| Compound | Symmetry | System | Theory | Formation energy from the elements [eV per atom] | experiment |
|---|---|---|---|---|---|
| B2BeO4 | Cc, monoclinic | nonmagnetic calculation | DFT-r2SCAN | -2.65 | - |
| Nb5Ni2Os11 | Cmmm, orthorhombic | - | DFT-r2SCAN | -0.14 | - |
| CrZr2NbN4 | P4/mmm | - | DFT-r2SCAN | -1.41 | - |
| Ca8O9Tl2 | R-3m, rhombohedral | - | DFT-r2SCAN | -2.79 | - |
| BaNaO4V | P3m1, trigonal | - | r2SCAN+U | -2.76 | - |
| CsO8W2Y | P-3m1, trigonal | - | DFT-HSE06 | -2.59 | - |
| kesterite Cu2S4SnZn | - | - | DFT-r2SCAN | -0.57 | formation enthalpy = -467.6 kJ/mol |
| CdAs2O6 | C2/m | - | r2SCAN+rVV10 | -1.27 | - |
| Cu3NbSTe3 | R3m, rhombohedral | - | r2SCAN+rVV10 | -0.42 | - |
| AlLa2S6Sc | Pmc21, orthorhombic | nonmagnetic calculation | DFT-PBE | -1.84 | - |
| FeS | P42/mnm, tetragonal | - | DFT-r2SCAN | -0.51 | FeS (α, iron-rich pyrrhotite): formation enthalpy = -100 kJ/mol, or -0.5182 eV/atom |
| B2BeCo5Ta2 | P4/mbm, tetragonal | - | DFT-PBE | -0.44 | - |